Crystal	Symmetry	System	Theory	Remark	Result	experiment
SnInCu10	C2/m	(010) biaxial strain, ε = -2.4%	HSE12s	-	volume 13.5 Å³ per atom	-
iridium(IV) oxide	P4_2/mnm	ε_[100] = +2%, uniaxial	vdW-DF-cx	without LO-TO splitting	top optical phonon 763 cm⁻¹	unstrained IrO2 (rutile, P42/mnm): highest zone-centre phonon = 752 cm⁻¹ (Raman scattering)
ditungsten nitride	Pmmn	-	PET-OMat-S (machine-learned potential)	-	volume 12.2 Å³ per atom	-
AlMgBa	I4/mmm	ε_[110] = -1%, uniaxial	r²SCAN+SOC	-	volume 31.9 Å³ per atom	-
ZnHgS2	I-42d	under 4.5 GPa pressure	HISS	-	volume 21.1 Å³ per atom	-
NbTaAsSb	Pc	-	r²SCAN+SOC	-	volume 19.4 Å³ per atom	-
Pd2CuAu	P4/mmm	-	r2SCAN	-	lowest optical phonon at the zone centre (negative if imaginary) 86.05 cm⁻¹	-
B2PSb	R3m	-	HISS+SOC	-	calculated band gap 1.00 eV	-
ZnCu2Sr2O2S2	I4/mmm	-	r2SCAN	-	volume 15.7 Å³ per atom	-
AlLaSn	P4/nmm	-	PBEsol	-	volume 25.9 Å³ per atom	-
L12 Co3Ti	Pm-3m	(111) biaxial strain, ε = -3.6%	r2SCAN	doubtful	net moment 0.69 μB per atom	-
Ni2Pt2V	C2/m	-	PET-OMat-S (machine-learned potential)	-	lowest optical phonon at the zone centre (negative if imaginary) 125.9 cm⁻¹	-
RuIrSr4	P4/mmm	-	BLYP	doubtful: the cell and its end members may not have kept one structure	energy of mixing from Sr2Ir and Sr2Ru in the Fm-3m structure -5.824 meV/atom	-
SnS2	Pnnm	-	TM	doubtful: it relaxed to a cell whose proportions differ from the given one's by over 8%	volume 24.0 Å³ per atom	-
Au8PtNi	P4/m	-	r2SCAN	-	highest zone-centre vibration of the computed cell 156.7 cm⁻¹; energy of mixing from PtAu4 and NiAu4 in the I4/m structure -1.934 meV/atom	-
Pt2Mo-type Ni2V	-	-2.4% (001) biaxial strain, out-of-plane dimension fixed	optB88-vdW	-	density of states within about 0.2 eV of the Fermi level 0.800 states/eV per atom; mean Fermi velocity 3.715 10⁵ m/s	-
ScRbO2	P4/nmm	-	r²SCAN-L	doubtful	mean electron mass 1.15 electron masses	-
lutetium oxyselenide	P-3m1	with the lattice vectors of Y2O2Se	HSE06+BSE	-	refractive index at 589 nm with excitons 2.407	-
AlCdSiN3	P2_1	(100) biaxial strain, ε = -3%	SevenNet-0 (machine-learned potential)	-	volume 11.2 Å³ per atom	-
Al4NbTa	F-43m	-	OFR2	-	volume 15.5 Å³ per atom	-
Y4AsP2Te	Cmmm	with the lattice vectors of Sc4AsP2Te	r2SCAN	without LO-TO splitting	top optical phonon 337 cm⁻¹	-
ZrSn3S7Te	P3m1	-	r²SCAN+D3(BJ)	-	volume 23.9 Å³ per atom	-
AlNaRb2H6	Fm-3m	-	PBEsol	-	mean electron mass 0.38 electron masses	-
AlAg7	Fm-3m	-	GFN1-xTB (tight binding)	-	bulk modulus 105 GPa	-
Y2SiMoO8	I-4	-	CHGNet 0.3.0+D3(BJ) (machine-learned potential)	-	volume 11.7 Å³ per atom	-
AgCu	Fd-3m	with the lattice vectors of PdAg	TM	doubtful	density of states within about 0.2 eV of the Fermi level 0.332 states/eV per atom	-
Al3GaIn3P7	R3m	-	LDA	doubtful: it includes the strain energy of another functional's geometry	energy of formation -0.39 eV per atom	-
Al2InGaO6	P-3m1	-	r2SCAN	-	hole mass (harmonic mean over directions) 1.499 m_e	-
BaSiN2	I-42d	-	AFQMC	-	cohesive energy 5.331 eV/atom	-
LaBaH5	C2/c	-	r2SCAN	-	mean electron mass 1.37 electron masses	-
ZnCoRhTa	I-4m2	under 5 GPa pressure	PBEsol	-	density of states within about 0.2 eV of the Fermi level 0.362 states/eV per atom; mean Fermi velocity 5.301 10⁵ m/s	-
hexagonal lithium iodate	-	(0001) biaxial strain, ε = +1.6%	M06-2X	-	calculated band gap 8.49 eV	unstrained LiIO3 (P63): band gap = 4.37 eV (298 K)